Computed values

GFN1-xTB (tight binding) run on orthorhombic Ti8CN7 (Cmmm, orthorhombic), +3% biaxial strain parallel to (001), zero out-of-plane strain finished: energy relative to the unstrained cell = 27.15 meV/atom, mean in-plane stress, positive in tension = 13.88 GPa
DFT-PBEsol run on CaSO4 (Cmcm) finished: volume = 13.8 Å³ per atom [measured: volume 12.72 Å³/atom (diffraction)]
DFT-PBEsol run on hexagonal ZrCo6Ge6 (P6/mmm, hexagonal), +3% biaxial strain parallel to (0001), zero out-of-plane strain finished: density of states within about 0.4 eV of the Fermi level = 0.848 states/eV per atom
DFT-HSE06 run on monoclinic TaNb2AsO10 (Pm, monoclinic) finished: computed band gap = 1.77 eV
DFT-PBEsol run on trigonal Nb3CP2 (P-3m1, trigonal) finished: density = 6.860 g/cm³, mean distance to the nearest neighbour = 2.363 Å, lattice constant a = 3.290 Å, lattice constant c = 9.109 Å, mean distance from the P site to its 6 nearest neighbours = 2.560 Å
DFT-r2SCAN run on ZrGa2-type TiAl2, uniaxial strain ∥ [010]: +2% finished: volume = 15.9 Å³ per atom [measured: unstrained TiAl2 (Cmmm): volume 16.09 Å³/atom (diffraction)]
vdW-DF-C09 run on monoclinic Zr2GeSiO8 (C2/m, monoclinic) finished: volume = 10.8 Å³ per atom
DFT-r2SCAN run on BeZn3S4 (P3m1) finished: computed smallest direct gap = 3.218 eV
DFT-PBEsol run on tetragonal Sr2TiBiO6 (P4/mmm, tetragonal) finished: volume = 14.0 Å³ per atom
DFT-PBEsol run on Ti3Ta2NbC6 (P3m1) finished: formation energy = -0.82 eV per atom
DFT-PBE run on orthorhombic NiAuGe2 (Pmn21, orthorhombic) (remark: doubtful) finished: density of states within about 0.2 eV of the Fermi level = 0.565 states/eV per atom
DFT-PBEsol run on K3Mo2O7Cl (P63/mmc) finished: bulk modulus = 28 GPa